Computed values

Crystal; Space group; System; Method; Result; experimental value
double perovskite TaGaSr2O6; #225; biaxially strained by +3% in the (110) plane; PET-OMat-S (machine-learned potential); minimum optical phonon frequency ω_min at the Γ point (imaginary modes negative) -104.2 cm-1; -
elpasolite LaLiCs2I6; -; -; PBE; "modulus of rigidity (Hill average) 5.56 GPa; Young's modulus (Voigt–Reuss–Hill average) 14.50 GPa; elastic constant C11 19.10 GPa; elastic constant C12 9.07 GPa; elastic constant C44 5.95 GPa"; -
Cu2ThSi2; #129; -; r2SCAN; V/N 16.6 A^3/atom; -
MnCo3Fe4; #123; -; PBEsol; formation enthalpy 0.02 eV atom⁻¹; -
HfTaS3Te; #156; at p = 0.5 GPa; r²SCAN+D3(BJ); "unit-cell parameter a 3.550 Å; cell length c 12.37 Å; theoretical density 7.174 g cm⁻³; average nearest-neighbor distance 2.552 Å"; -
NaGa4; I4/mmm; +1% uniaxial strain along [001]; r2SCAN; V/N 19.9 A^3/atom; unstrained NaGa4 (I4/mmm): volume = 20.17 Å³/atom (diffraction)
BiFe2AsO6; #146; ferromagnetically ordered; SCAN; theoretical electronic band gap 0.00 eV; -
Co3RuGe2Si2; #8; -3% biaxial strain parallel to (001), zero out-of-plane strain; PBE; "DOS within ~0.2 eV of EF 0.561 states/eV per atom; ΔE vs. the undeformed cell 30.57 meV atom⁻¹; average in-plane stress (tensile positive) -13.54 GPa"; -
B3AsSb2; #119; -; PBEsol; minimum optical phonon frequency ω_min at the Γ point (imaginary modes negative) 115.8 cm-1; -
ordered Ga0.5Al1.5O3; #146; using the ScAl3O6 cell parameters; PBEsol; directionally averaged hole effective mass (harmonic mean) 1.819 m_0; -
Hf3Ti2Zr2Si5; #5; -; PET-OMat-S (machine-learned potential); minimum optical phonon frequency ω_min at the Γ point (imaginary modes negative) -59.20 cm-1; -
MoTe2; -; sheet; LDA; ionisation energy 5.10 eV; -
HfSnS2Se2; P3m1; -3% biaxial strain in the (0001) plane; PET-MAD-S 1.6+D3(BJ) (machine-learned potential); V/N 23.4 A^3/atom; -
Ni2Mn3O7; #63; -; PBE+U; V/N 10.9 A^3/atom; -
GeSb2SeTe3; #44; -; PET-OMat-S (machine-learned potential); V/N 32.5 A^3/atom; -
Li2CdZnF6; R3; +1.6% uniaxial strain along [11-20]; PBEsol; "ΔE vs. the undeformed cell 0.519 meV atom⁻¹; uniaxial stress (tension positive) 1.240 GPa"; -